According to HSE06, VO (Pmmn) has a calculated band-gap energy of 3.32 eV.
At the r2SCAN level, Li3NbO4 (I-42m) shows a volume of 11.3 Å³/atom. Measurements on Li3NbO4 (C2/m) find a volume of 9.48 Å³/atom (300 K, diffraction).